{"formula": "Sn3Si5", "sg": "P3m1", "xc": "GFN1-xTB (tight binding)", "lowest zone-center optical phonon frequency (negative if imaginary) [1/cm]": 22.01}
{"formula": "Pb₂SbCl", "sg": "P4/mmm", "xc": "LAK", "remark": "doubtful", "average electron speed at the Fermi level [10⁵ m/s]": 6.142}
{"formula": "CuAu-ordered AlGaN₂", "xc": "LDA", "remark": "without LO-TO splitting", "ω_max(Γ) [1/cm]": 705}
{"formula": "HfTiW₂Mo₂", "sg": "Imm2", "case": "on the lattice of HfZrW2Mo2", "xc": "PBEsol", "calculated bandgap energy [eV]": 0.00}
{"formula": "Al₅Ga₃N₈", "sg": "P4̄", "case": "-1.2% biaxial strain in the (100) plane", "xc": "HSE06@PBE", "calculated smallest valence-to-conduction band gap at the same k-point [eV]": 4.389}
{"formula": "rhombohedral bismuth iron oxide", "case": "+2% biaxial strain in the (0001) plane", "xc": "PBE", "net spin moment [μB per atom]": 0.00, "experiment": "BiFeO3 (perovskite): saturation moment per atom = 0.01 μB (in a saturating field, 5 K, weak ferromagnetism of canted antiferromagnet, epitaxial film, SQUID magnetometry)"}
{"formula": "AlInN₂", "sg": "R3̄m", "xc": "PBEsol", "lowest zone-center optical phonon frequency (negative if imaginary) [1/cm]": 184.3, "average high-frequency dielectric constant": 7.349}
{"formula": "TaZrCN", "sg": "P3m1", "case": "+1.2% uniaxial strain along [1-100]", "xc": "PET-OMat-S (machine-learned potential)", "volume per atom [Å³ per atom]": 12.1}
{"formula": "AlInGa₂O₆", "sg": "P3̄m1", "case": "+1.5% biaxial strain in the (10-10) plane", "xc": "PBEsol", "remark": "doubtful", "harmonic mean of the directional hole effective masses [m_0]": 1.481}
{"formula": "Sc₅InN₆", "sg": "P2/m", "xc": "PBE", "volume per atom [Å³ per atom]": 11.7}
{"formula": "Sr2GaNbN4", "sg": "P4mm", "case": "on the lattice of Sr2GaVN4", "xc": "PBEsol", "calculated bandgap energy [eV]": 0.29}
{"formula": "YAg3Si2", "sg": "P6/mmm", "xc": "PBE", "volume per atom [Å³ per atom]": 19.0}
{"formula": "NbTiN₂", "sg": "P6̄m2", "xc": "PBEsol", "mean density of states in a window of roughly ±0.2 eV centred on E_F [states/eV per atom]": 0.615, "average electron speed at the Fermi level [10⁵ m/s]": 2.442}
{"formula": "Ti2PdZn", "sg": "P4/mmm", "case": "+1% biaxial strain in the (001) plane", "xc": "PBE", "calculated bandgap energy [eV]": 0.00}
{"formula": "Ge₃S₂Se", "sg": "Immm", "xc": "r2SCAN", "remark": "doubtful: it includes the strain energy of another functional's geometry", "E_form [eV per atom]": -0.14}
{"formula": "In₄AlP₅", "sg": "R3m", "case": "+1.2% biaxial strain in the (10-10) plane", "xc": "PBE", "harmonic mean of the directional hole effective masses [m_0]": 0.145, "E_strain [meV/atom]": 2.690, "avg. in-plane stress (+ = tension) [GPa]": 1.429}
{"formula": "Sb2GaP2As", "sg": "Cm", "xc": "PBE", "calculated bandgap energy [eV]": 0.27}
{"formula": "ScTaO₄ (scandium orthotantalate)", "sg": "P2₁", "case": "+1% uniaxial strain along [100]", "xc": "PBE0", "calculated bandgap energy [eV]": 5.38}
{"formula": "In4Ga2P3As3", "sg": "Cm", "case": "-1.5% uniaxial strain along [001]", "xc": "MACE-MPA-0 (machine-learned potential)", "E_strain [meV/atom]": 1.379, "uniaxial stress σ (positive in tension) [GPa]": -1.131}
{"formula": "Pb₂ZrTiO₆ (lead zirconate titanate 50/50)", "sg": "P4/mmm", "xc": "PBE", "remark": "doubtful", "effective mass of electrons [m_0]": 0.80}
{"formula": "zinc blende beryllium monosulfide", "xc": "PBEsol", "a-axis lattice constant [Å]": 4.841, "crystallographic density D_x [g/cm3]": 2.405, "average nearest-neighbour interatomic distance [Å]": 2.096, "experiment": "a = 4.86 Å (sphalerite, powder), density = 2.36 g/cm³ (ZnS type)"}
{"formula": "TaGe", "sg": "F4̄3m", "xc": "PBE", "density of states at the Fermi level [states/eV per atom]": 0.816, "average electron speed at the Fermi level [10⁵ m/s]": 3.895}
{"formula": "SnPb₂CGe₂", "sg": "I4̄m2", "xc": "PBEsol", "mean density of states in a window of roughly ±0.2 eV centred on E_F [states/eV per atom]": 0.291}
{"formula": "TaAlB₄", "sg": "Pmmm", "xc": "PBE", "density of states at the Fermi level [states/eV per atom]": 0.210, "isotropic shear modulus μ (Hill approximation) [GPa]": 137.5, "isotropic Young's modulus in the Voigt–Reuss–Hill (VRH) scheme [GPa]": 347.1}
{"formula": "Mn₂Pt₂SnSb", "sg": "R3m", "xc": "PW91", "mean density of states in a window of roughly ±0.2 eV centred on E_F [states/eV per atom]": 0.408, "spin polarisation in the vicinity of the Fermi level [%]": 24.50, "largest atomic spin magnetic moment [μB]": 3.595}
{"formula": "PbSnO3", "sg": "Pca21", "xc": "PBEsol", "volume per atom [Å³ per atom]": 14.8, "experiment": "PbSnO3 (Fd-3m): volume = 15.39 Å³/atom (diffraction)"}
{"formula": "GaB₄N₃As₂", "sg": "Cm", "xc": "GFN1-xTB (tight binding)", "remark": "doubtful: it relaxed to a cell whose proportions differ from the given one's by over 8%; without LO-TO splitting", "ω_max(Γ) [1/cm]": 1180}
{"formula": "Pb₂HfNbO₆", "sg": "P4/mmm", "xc": "PBEsol", "volume per atom [Å³ per atom]": 13.6}
{"formula": "TaWMoN3", "sg": "P3m1", "case": "+2% biaxial strain in the (0001) plane", "xc": "r2SCAN", "mean density of states in a window of roughly ±0.2 eV centred on E_F [states/eV per atom]": 0.471}
{"formula": "Hf₄PtMg", "sg": "C2/m", "xc": "LDA", "remark": "doubtful: it includes the strain energy of another functional's geometry", "E_form [eV per atom]": -0.32}
{"formula": "GeC (germanium carbide)", "sg": "P3m1", "case": "-4.5% biaxial strain in the (0001) plane", "xc": "r²SCAN+D3(BJ)", "calculated bandgap energy [eV]": 2.05}
{"formula": "Mn (elemental manganese)", "sg": "Fm3̄m", "xc": "PBE", "remark": "doubtful", "a-axis lattice constant [Å]": 3.508, "crystallographic density D_x [g/cm3]": 8.450, "average nearest-neighbour interatomic distance [Å]": 2.481, "distance from manganese to the closest atom in its first coordination shell [Å]": 2.481, "distance from manganese to the furthest atom in its first coordination sphere [Å]": 2.481, "experiment": "Mn (I-43m): density = 7.3 g/cm³ (near STP)"}